First-principles data

compound  symmetry  case  measured  method  result
TeAsI  P2$_{1}$/m  -  -  HSE06+D3  a 7.025 angstrom; lattice constant b 4.030 angstrom; lattice constant c 7.047 angstrom; mass density 5.487 g/cm3; mean nearest-neighbour distance 2.800 angstrom
MgZnSSe  R3m  under biaxial strain of -2% in the (10$\bar{1}$0) plane  -  PBEsol  a 4.035 angstrom; lattice constant c 19.15 angstrom; mass density 3.779 g/cm3; mean nearest-neighbour distance 2.367 angstrom; shortest S–neighbor distance in the first coordination shell 2.307 angstrom; longest S–X distance (X = first-shell neighbor) 2.425 angstrom
C4H6N2S2Sn  Pmmn  -  a = 7.769, b = 9.654, c = 5.569 Å (174 K, diffraction, on the paper's own axes)  HSE06+D3  a 7.816 angstrom; lattice constant b 9.636 angstrom; lattice constant c 5.646 angstrom; mass density 2.069 g/cm3; mean nearest-neighbour distance 1.247 angstrom; shortest S–neighbor distance in the first coordination shell 1.594 angstrom
K$_{4}$Cu$_{2}$AsSb  Amm2  -  -  HSE06  a 6.178 angstrom; lattice constant b 10.35 angstrom; lattice constant c 7.725 angstrom; mass density 3.228 g/cm3; mean nearest-neighbour distance 2.902 angstrom; shortest Sb–neighbor distance in the first coordination shell 2.528 angstrom
Zr2Ti3Ge4  P21/c  +2.4% biaxial strain in the (001) plane  -  r2SCAN  a 7.116 angstrom; lattice constant b 7.101 angstrom; lattice constant c 6.730 angstrom; mass density 6.432 g/cm3; mean nearest-neighbour distance 2.632 angstrom; shortest Ge–neighbor distance in the first coordination shell 2.585 angstrom
SnGe$_{4}$Se$_{3}$Te$_{2}$  I4mm  under biaxial strain of -2% in the (110) plane  -  r2SCAN  a 4.109 angstrom; lattice constant c 29.50 angstrom; mass density 6.011 g/cm3; mean nearest-neighbour distance 2.666 angstrom; shortest Ge–neighbor distance in the first coordination shell 2.536 angstrom; longest Ge–X distance (X = first-shell neighbor) 3.257 angstrom
C$_{18}$H$_{16}$S$_{2}$  P2$_{1}$/c  -  -  r2SCAN+D3(BJ)  a 12.09 angstrom; lattice constant c 7.756 angstrom; mass density 1.402 g/cm3; mean nearest-neighbour distance 1.191 angstrom; β angle of the conventional unit cell 108.2 deg; shortest H–neighbor distance in the first coordination shell 1.082 angstrom
HfZr$_{2}$S$_{3}$Se$_{3}$  R3  -0.5% [11$\bar{2}$0] uniaxial strain  -  r2SCAN+D3(BJ)  a 6.425 angstrom; lattice constant c 18.07 angstrom; mass density 5.366 g/cm3; mean nearest-neighbour distance 2.581 angstrom; shortest Se–neighbor distance in the first coordination shell 2.661 angstrom; longest Se–X distance (X = first-shell neighbor) 2.691 angstrom
Hf$_{3}$ZrO$_{8}$  Pm  -  -  HSE06  a 5.515 angstrom; lattice constant b 3.307 angstrom; lattice constant c 6.444 angstrom; mass density 10.66 g/cm3; mean nearest-neighbour distance 2.126 angstrom
Zr$_{3}$PtPdNiAl$_{3}$  P$\bar{6}$2m  -  -  r2SCAN  a 7.076 angstrom; lattice constant c 7.093 angstrom; mass density 7.718 g/cm3; mean nearest-neighbour distance 2.637 angstrom
Bi$_{3}$As$_{5}$Te$_{6}$  Pm  under biaxial strain of +1% in the (001) plane  -  r2SCAN  a 7.294 angstrom; lattice constant b 4.225 angstrom; lattice constant c 14.17 angstrom; mass density 6.847 g/cm3; mean nearest-neighbour distance 2.784 angstrom; shortest Bi–neighbor distance in the first coordination shell 2.796 angstrom
InMn$_{2}$Rh$_{3}$  P4/mmm  -0.8% [001] uniaxial strain  -  PBEsol  a 3.060 angstrom; lattice constant c 9.142 angstrom; mass density 10.35 g/cm3; mean nearest-neighbour distance 2.621 angstrom; shortest In–neighbor distance in the first coordination shell 2.748 angstrom; longest In–X distance (X = first-shell neighbor) 3.123 angstrom
Al₂SSeTe  P1, No. 1  -  -  r2SCAN  a 3.922 angstrom; lattice constant b 5.820 angstrom; lattice constant c 6.706 angstrom; mass density 3.630 g/cm3; mean nearest-neighbour distance 2.365 angstrom
Ga2Al3N5  I4/mmm  -  -  HSE06  a 2.906 angstrom; lattice constant c 20.57 angstrom; mass density 5.554 g/cm3; mean nearest-neighbour distance 2.032 angstrom
SnPbCd2Br4I4  P-1  +1.5% biaxial strain in the (100) plane  -  r2SCAN+rVV10  a 7.869 angstrom; lattice constant b 8.087 angstrom; lattice constant c 8.661 angstrom; mass density 5.273 g/cm3; mean nearest-neighbour distance 2.916 angstrom; shortest Sn–neighbor distance in the first coordination shell 2.999 angstrom
C$_{6}$H$_{3}$Cl$_{3}$  C2/c  under biaxial strain of -0.8% in the (001) plane  -  HSE06+D3  a 9.488 angstrom; lattice constant b 11.21 angstrom; lattice constant c 7.242 angstrom; mass density 1.663 g/cm3; mean nearest-neighbour distance 1.315 angstrom; shortest H–neighbor distance in the first coordination shell 1.082 angstrom